First-principles data

PET-OMat-S (machine-learned potential) run on monoclinic Y2GaP (space group #12) finished: Γ-point frequency of the computational cell's topmost phonon branch = 302.1 cm^-1
BEEF-vdW run on Tl2SrPbBr6 (space group R3) finished: Γ-point frequency of the computational cell's topmost phonon branch = 136.9 cm^-1, ΔE_mix vs. R3c TlPbBr3 and R3c TlSrBr3 = 3.596 meV/atom
optB88-vdW run on tetragonal Ba2SH2 (space group #139) finished: Γ-point frequency of the computational cell's topmost phonon branch = 943.0 cm^-1
PET-MAD-S 1.6 (machine-learned potential) run on tetragonal CsRbGeBr3Cl (space group #107) finished: Γ-point frequency of the computational cell's topmost phonon branch = 157.4 cm^-1
DFT (r2SCAN) run on monoclinic Ba2H2BrCl3 (space group #6) finished: Γ-point frequency of the computational cell's topmost phonon branch = 4393 cm^-1, ΔE_mix vs. P2/m BaHBr2 and P2/m BaHCl2 = 7.182 meV/atom
PET-MAD-S 1.6 (machine-learned potential) run on tetragonal PbGeTe4 (space group #97) finished: Γ-point frequency of the computational cell's topmost phonon branch = 176.7 cm^-1
DFT (r2SCAN) run on monoclinic SiGe3O8 (space group #3) finished: Γ-point frequency of the computational cell's topmost phonon branch = 848.4 cm^-1, ΔE_mix vs. Pbcn GeO2 and Pbcn SiO2 = 11.96 meV/atom
MACE-MPA-0 (machine-learned potential) run on tetragonal WO3 (space group P4/ncc), +1% biaxial strain in the (001) plane (remark: doubtful) finished: Γ-point frequency of the computational cell's topmost phonon branch = 1027 cm^-1, energy relative to the unstrained structure = 1.968 meV/atom, half-trace of the in-plane stress tensor (compression negative) = 3.051 GPa
DFT (r2SCAN) run on HgInPSe (space group R3m) finished: Γ-point frequency of the computational cell's topmost phonon branch = 336.2 cm^-1
MACE-MPA-0 (machine-learned potential) run on orthorhombic Ca2CdO3 (space group #71) finished: Γ-point frequency of the computational cell's topmost phonon branch = 696.5 cm^-1
PET-OMAD-S (machine-learned potential) run on Rb3AgMg4Sb4 (space group I4mm) finished: Γ-point frequency of the computational cell's topmost phonon branch = 294.1 cm^-1
DFT (LDA) run on cubic MgBe3Te4 (space group #215) finished: Γ-point frequency of the computational cell's topmost phonon branch = 491.4 cm^-1, ΔE_mix vs. F-43m BeTe and F-43m MgTe = 67.85 meV/atom
DFT (r2SCAN) run on monoclinic Cu2SnSTeSe (space group #4) finished: Γ-point frequency of the computational cell's topmost phonon branch = 277.5 cm^-1, ΔE_mix vs. Cmc21 Cu2SnSSe2 and Cmc21 Cu2SnSTe2 = 5.209 meV/atom
SevenNet-l3i5 (machine-learned potential) run on tetragonal HfPd3Zn2 (space group #123) finished: Γ-point frequency of the computational cell's topmost phonon branch = 172.3 cm^-1
DFT-PBEsol run on CuCrO2 (space group Cmcm), at 1.5 GPa finished: Γ-point frequency of the computational cell's topmost phonon branch = 726.1 cm^-1, largest on-site spin moment = 2.374 μ_B [experiment: CuCrO2 (R-3m) at ambient pressure: ordered moment = 2.8 μB (single crystal, for Cr, 5 K, neutron diffraction)]
PET-OMat-S (machine-learned potential) run on rhombohedral SrCaPt3Cu (space group #160) finished: Γ-point frequency of the computational cell's topmost phonon branch = 208.7 cm^-1, ΔE_mix vs. R-3m Ca2Pt3Cu and R-3m Sr2Pt3Cu = 8.493 meV/atom
GFN1-xTB (tight binding) run on monoclinic Ga5AlNP5 (space group #8) finished: Γ-point frequency of the computational cell's topmost phonon branch = 432.1 cm^-1
hybrid DFT (HSE06) run on orthorhombic GaAl3AsP2Sb (space group #38) finished: Γ-point frequency of the computational cell's topmost phonon branch = 420.2 cm^-1, ΔE_mix vs. Amm2 GaAl3As3Sb and Amm2 GaAl3P3Sb = -1.947 meV/atom
MACE-MPA-0+D3(BJ) (machine-learned potential) run on Sr3CaTa2O9 (space group P-3m1) finished: Γ-point frequency of the computational cell's topmost phonon branch = 849.0 cm^-1
DFT-PBEsol run on monoclinic Cu2SiTeS2 (space group #9) finished: Γ-point frequency of the computational cell's topmost phonon branch = 471.3 cm^-1, ΔE_mix vs. Imm2 Cu2SiS3 and Imm2 Cu2SiTe3 = 57.24 meV/atom
PET-OMat-S (machine-learned potential) run on cubic AgAu4Sn (space group #216) finished: Γ-point frequency of the computational cell's topmost phonon branch = 203.4 cm^-1
PET-MAD-S 1.6 (machine-learned potential) run on B19 AuCd finished: Γ-point frequency of the computational cell's topmost phonon branch = 147.6 cm^-1
EAM (force field) run on tetragonal Ti3MoCo2 (space group #123) finished: Γ-point frequency of the computational cell's topmost phonon branch = 294.9 cm^-1
DFT (r2SCAN) run on monoclinic Na2SnZrSe3S (space group #6) finished: Γ-point frequency of the computational cell's topmost phonon branch = 252.6 cm^-1, ΔE_mix vs. P2/m Na2SnZrSe4 and P2/m Na2SnZrS4 = 2.014 meV/atom